revPBE gives AuHg in P63/mmc a calculated VBM–CBM gap of 0.00 eV.
HSE06@PBE predicts that WGeO4 in Pnna has a calculated VBM–CBM gap of 2.35 eV.
PBE0@PBE predicts that ordered Cd0.5Zn0.5S in R3m has a calculated VBM–CBM gap of 3.09 eV.
DFT-PBE predicts that YAlO3 in Imma has a calculated VBM–CBM gap of 4.43 eV.
GW (G₀W₀@PBE) predicts that cubic perovskite PbSnO3 in Pm-3m has a calculated VBM–CBM gap of 2.17 eV. Experiment gives PbSnO3 (Fd-3m) a band gap of 2.8 eV (powder, UV-vis diffuse reflectance).
DFT-HSE06 predicts that TiSn2O6 in C2 has a calculated VBM–CBM gap of 4.43 eV.
DFT-HSE06 gives an isolated sheet of Bi2Sb4Se3Te6 a calculated VBM–CBM gap of 1.08 eV.
rSCAN predicts that Li4PCl in R-3m (+2% biaxial strain in the (0001) plane, other dimensions held) has a calculated VBM–CBM gap of 1.12 eV.
DFT-r2SCAN gives ordered Al0.25In0.75P in P-43m a calculated VBM–CBM gap of 1.69 eV. Experiment gives Al0.25In0.75P (alloy, P63mc) a band gap of 2.05 eV (nanostructure, 300 K, cathodoluminescence).
mBJ gives h-BN (-3% uniaxial strain along [1-100]) a calculated VBM–CBM gap of 5.40 eV. Experiment gives unstrained BN (hexagonal, P63/mmc) a band gap of 6.4 eV (approximate).
DFT-PBEsol predicts that ordered HfW0.5Mo0.5N2 in P4mm has a calculated VBM–CBM gap of 0.00 eV.
DFT (LDA) predicts that GeBiSbTe4 in P2 (+1.2% biaxial strain in the (001) plane) has a calculated VBM–CBM gap of 0.00 eV. In experiments on unstrained GeBiSbTe4 (trigonal, R-3m), the band gap is 0.2 eV.